Calculated properties

Crystal; Symmetry; Case; Theory; Remark; Volume [Å³ per atom]; lab value
rhombohedral ordered MgS0.25Se0.75; R3m, #160; -; revTPSS; -; 26; -
trigonal Al2Cu; P-3m1, #164; under biaxial strain of +1.5% in the (11-20) plane; EAM (force field); doubtful: it relaxed to a cell whose proportions differ from the given one's by over 8%; 15; unstrained Al2Cu (I4/mcm): volume = 14.96 Å³/atom (diffraction)